Computed values

monoclinic SbGaNP (space group Pm, #6), +1.5% [001] uniaxial strain by PBEsol -> cell volume per atom 18.6 Å³ per atom
cubic SnFe<sub>3</sub> (space group Fm-3m, #225), AFM, alternating (110) planes by r²SCAN -> cell volume per atom 14.1 Å³ per atom; vs lab value: SnFe3 (P63/mmc): volume = 13.98 Å³/atom (diffraction)